Au₃CaSn₃ (space group P2₁/m), (010) slab, 7.0-Å-thick slab | HSE06 hybrid DFT | DOS within ~0.2 eV of E_F: 0.235 states/eV per atom
niobium disilicide (space group P3₁12), point defect Nᵢ⁰, 27-atom host supercell, Si-rich regime | WC (remark: doubtful: it includes the strain energy of another functional's geometry) | formation energy E_f: 1.11 eV
AlBaPdZn (space group R3m), (112̄0) slab, 8.7-Å-thick slab | HSE06 hybrid DFT (remark: doubtful) | DOS within ~0.2 eV of E_F: 0.613 states/eV per atom
AlY (space group Cmcm) | DFT (PBEsol) | a: 3.720 Å | b: 11.57 Å | cell length c: 4.425 Å | density ρ: 4.041 g/cm3 | mean nearest-neighbor separation: 2.885 Å | shortest interatomic contact: 2.709 Å [experiment: a = 3.884, b = 11.522, c = 4.385 Å (on the paper's own axes), density 3.921 g/cm³ (X-ray density)]
Cu₄Y₃Zn₂ (space group C2/m), (010) slab, 8.5-Å-thick slab | vdW-DF3-opt2 (remark: doubtful: it includes the strain energy of another functional's geometry) | surface energy σ: 1.45 J/m2
BaScAu (space group P4/nmm), (100) surface, 7.2 Å film | DFT (PBEsol) | surface energy σ: 0.83 J/m2
AsCoTe (space group P2₁3) | DFT (PBEsol) (remark: without LO-TO splitting) | highest-frequency Γ mode without LO–TO splitting: 270 cm^-1
RhY₆Zn₅ (space group C2/m), point defect Au(Zn) (next to 8 Y and 6 Zn), 1-in-15 replacement | r2SCAN+D3(BJ) | ΔE_sub: -1.02 eV